When monoclinic TiZrSnS₆ [Cm, monoclinic] is calculated with MACE-MPA-0+D3(BJ) (machine-learned potential) (remark: without LO-TO splitting), the top optical phonon is 337 cm⁻¹.
We ran DFT (LDA) on MnCoTe [F-43m] and found that its net moment is 1.33 μB per atom.
When monoclinic ordered Ta₅Mo₀.₅W₀.₅ [C2/m, monoclinic] (biaxially strained by +1.5% in the (001) plane) is calculated with DFT-PBEsol, the density of states within about 0.4 eV of the Fermi level is 1.139 states/eV per atom, the energy relative to the unstrained cell is 6.656 meV/atom and the mean in-plane stress, positive in tension is 3.750 GPa.
When trigonal In₃Al₃P₂Sb₄ [P3m1, trigonal] is calculated with PET-MAD-S 1.6 (machine-learned potential), the lowest optical phonon at the zone centre (negative if imaginary) is 25.86 cm⁻¹.
We ran DFT-PBEsol on hexagonal Ti₂NbCu₃ [P6̄m2, hexagonal] and found that its density of states within about 0.2 eV of the Fermi level is 1.039 states/eV per atom, its Drude plasma energy (mean over directions) is 4.697 eV, its Drude plasma energy (in the basal plane) is 4.591 eV, its Drude plasma energy (along c) is 4.901 eV, its resistivity times mean free path, ρλ (mean over directions) is 8.138 10⁻¹⁶ Ω m² and its resistivity times mean free path, ρλ (in the basal plane) is 8.004 10⁻¹⁶ Ω m².
When tetragonal Pb₃GeSe₄ [P4/mmm, tetragonal] (in the Pb₃SnSe₄ lattice) is calculated with DFT-HSE06, the lowest optical phonon at the zone centre (negative if imaginary) is -134.2 cm⁻¹.
When CuIn2AsS2 [I-4m2] is calculated with vdW-DF2 (remark: without LO-TO splitting), the top optical phonon is 262 cm⁻¹.
We ran PET-OMat-S (machine-learned potential) on W5Cu [Cmmm] and found that its bulk modulus is 253 GPa.
We ran DFT-PBEsol on monoclinic La₂Bi₂O₄SeS [Pm, monoclinic] and found that its bulk modulus is 80 GPa.
When Rh5Co [P4/mmm] (at 1.5 GPa) is calculated with DFT (LDA), the net moment is 0.11 μB per atom.
When 3C-SiC [F4̄3m, cubic] is calculated with DFT-PBEsol, the volume is 10.4 Å³ per atom. Experimentally, it has a volume of 10.35 Å³/atom (diffraction).
We ran DFT-r2SCAN on rhombohedral Ca₂CuZn₃ [R3̄m, rhombohedral] and found that its density of states within about 0.2 eV of the Fermi level is 0.502 states/eV per atom, its Drude plasma energy (mean over directions) is 5.834 eV, its Drude plasma energy (in the basal plane) is 6.105 eV, its Drude plasma energy (along c) is 5.249 eV, its resistivity times mean free path, ρλ (mean over directions) is 11.35 10⁻¹⁶ Ω m² and its resistivity times mean free path, ρλ (in the basal plane) is 10.25 10⁻¹⁶ Ω m².
We ran DFT-r2SCAN on Sn3Ge4C [P3m1] and found that its lattice constant a is 4.049 Å, its lattice constant c is 13.53 Å, its density is 5.695 g/cm³, its mean distance to the nearest neighbour is 2.388 Å, its shortest distance from C to its first shell of neighbours is 2.014 Å and its longest distance from C to its first shell of neighbours is 2.014 Å.
We ran DFT (LDA) on tetragonal Nb₂PtNi [I4/mmm, tetragonal] and found that its energy of formation is -0.44 eV per atom.
We ran optB86b-vdW on monoclinic Zr₈AgAuIn₂ [C2/m, monoclinic] (biaxially strained by +1% in the (001) plane) and found that its calculated band gap is 0.00 eV.
We ran Hartree-Fock on rhombohedral NaSbSe₂ [R3̄m, rhombohedral] (biaxially strained by -0.75% in the (112̄0) plane) and found that its energy relative to the unstrained cell is 0.783 meV/atom and its mean in-plane stress, positive in tension is -0.607 GPa.